Computed values

compound, symmetry, theory, atomic volume [Å^3/atom], observed
A-type Y2O3, P-3m1, r²SCAN, 14, "Y2O3 (Ia-3): volume = 14.90 Å³/atom (295 K, diffraction)"